First-principles data

Ba3ZnO [#62], (100) slab | r²SCAN (remark: on (100), N next to Ba, H to O) | energy of NH3's fragments side by side in r2SCAN: -0.78 eV
Be2GeO4 [R-3], (21-31) surface | r²SCAN | surface energy: 1.33 J/m2
Pd6AsS [#26] | HSEsol | energy of formation: -0.41 eV/atom
NaPaO3 [#129], (101) slab | r2SCAN+rVV10 | surface energy: 0.67 J/m2
K2NiO2 [#139] | r²SCAN | bulk modulus: 34 GPa
lanthanum fluoride (LaF3) [#62], ion: F, by: vacancy, directions: 3 | r2SCAN (on a learned potential's structures, which DFT didn't relax again where its forces were small, with any size correction from that potential's own relaxations) (remark: here with no correction for the supercell's size) | migration barrier for F by vacancies in all three directions: 0.18 eV
Mg47Zn6SnN36 [#8] | HSE06 | calculated band gap with spin-orbit coupling: 1.05 eV
bismuthyl nitrate (BiO(NO3)) [#54] | optB86b-vdW | calculated band gap: 2.54 eV
Y3AlBr3 [#221] | r2SCAN+rVV10 | volume: 28.0 Å³/atom
La5Ti2O12 [C2/m] | r²SCAN | bulk modulus: 136 GPa
HfZr2Se2 [#139] | r2SCAN+rVV10 | shear modulus: 51 GPa | Young's modulus: 124 GPa
MoTe5O18 [#4] | r2SCAN+rVV10 | energy of formation: -1.20 eV/atom
ScTi2GeN2 [#194] | r²SCAN | energy of formation: -1.57 eV/atom
Ba3CdFe4(SO4)8 [P1] | r2SCAN+U | calculated band gap with spin-orbit coupling: 2.49 eV
Al2Zr2S2F7 [#139] | r²SCAN | energy of formation: -3.26 eV/atom
Fe2Ni3Al [#123] | r²SCAN | net moment: 1.22 μB/atom
Ac3BiSc2S6 [#36] | r2SCAN+rVV10 | shear modulus: 27 GPa | Young's modulus: 71 GPa
Ag8MnGa7O8SeS7 [#1] | HSE06 | calculated least direct gap: 0.96 eV
SrNdGaO4 [#62] | r²SCAN | density: 5.40 g/cm³ | energy above competing phases: 12 meV/atom
ordered Mg0.25Zn0.75O [#186], (21-30) slab | r²SCAN | surface energy: 1.24 J/m2
Nb2TlC [#166] | r²SCAN | density: 10.03 g/cm³ | energy above competing phases: 91 meV/atom | cohesive energy: 5.99 eV/atom | states at Fermi level: 0.44 per eV per atom
MgPt3 [#221] | r2SCAN+rVV10 | shear modulus: 91 GPa | Young's modulus: 240 GPa
niobium digermanide (NbGe2) [#70], elements: metals | r²SCAN | energy of the cheapest swap of two unlike atoms: 3.69 eV
Nb4N5 [I-4m2] | r²SCAN | volume: 10.5 Å³/atom; vs lab value: Nb4N5 (I4/m): volume = 11.28 Å³/atom (diffraction)